When Ba<sub>2</sub>SrTi<sub>3</sub>O<sub>9</sub> (space group Amm2, no. 38) ((001)-plane biaxial strain: +1.2%) is calculated with rigid-ion Morse (force field) (remark: doubtful), the mean atomic volume is 13 Å3/atom. When MgZnO2 (space group Pm) is calculated with HSE06@PBE, the calculated E<sub>g</sub>^dir is 3.481 eV. In experiments on MgZnO2 (alloy, P63mc), the band gap is 4.5 eV (film). We ran SevenNet-l3i5 (machine-learned potential) on IrWO5 (space group Amm2) and found that its mean atomic volume is 13 Å3/atom. We ran MACE-MPA-0 (machine-learned potential) on Zn<sub>3</sub>HgSeSTe<sub>2</sub> (space group P3m1, no. 156) (remark: without LO-TO splitting) and found that its maximum zone-center phonon frequency (no LO-TO splitting) is 262 cm^-1. When W<sub>6</sub>Mo (space group Fmmm, no. 69) is calculated with DFT-PBEsol, the first-shell W bond distance (max.) is 2.736 Å. When L10 MnGa (opposite spins on successive (110) layers) is calculated with DFT-PBEsol, the mean atomic volume is 13 Å3/atom. When Al4Se3S (space group P3m1) (+1.5% biaxial strain in the (0001) plane) is calculated with PBE0@PBE, the calculated band gap is 2.5 eV. When BaCaSn<sub>2</sub>O<sub>6</sub> (space group P4/mmm, no. 123) is calculated with DFT-r2SCAN, the average electron effective mass is 0.22 mₑ. When Cd4SSeTe2 (space group Pm, #6) is calculated with r2SCAN+rVV10, the DOS within ~0.2 eV of E<sub>F</sub> is 0.163 states/eV per atom. When Bi<sub>3</sub>SbTe<sub>6</sub> (space group R3m, no. 160) ((0001)-plane biaxial strain: -1%) is calculated with GFN1-xTB (tight binding), the total energy per atom referenced to zero strain is 1.107 meV atom⁻¹ and the ⟨σ<sub>∥</sub>⟩ (tension positive) is -0.600 GPa. When K<sub>2</sub>Ag<sub>2</sub>SeTe (space group P4mm, no. 99) is calculated with PET-OMat-S (machine-learned potential) (remark: without LO-TO splitting), the maximum zone-center phonon frequency (no LO-TO splitting) is 130 cm^-1. When Ge<sub>4</sub>SeS<sub>3</sub> (space group Pm, no. 6) is calculated with rev-vdW-DF2, the formation energy per atom is -0.4 eV per atom. We ran optB88-vdW on alpha-Bi2SeO5 (space group Aem2) (+1% uniaxial strain along [001]) and found that its calculated band gap is 2.7 eV. When Ni is calculated with ADP (force field), the mean atomic volume is 11 Å3/atom. In the lab, it shows a volume of 10.94 Å³/atom (diffraction). We ran DFT-r2SCAN on Nb<sub>2</sub>WMoS<sub>8</sub> (space group Pmm2, no. 25) (+2% biaxial strain parallel to (010), zero out-of-plane strain) and found that its calculated band gap is 0.0 eV. When SnSi<sub>3</sub> (space group R3m, no. 160) ((0001)-plane biaxial strain: +1.5%) is calculated with DFT-HSE06, the calculated band gap is 0.5 eV.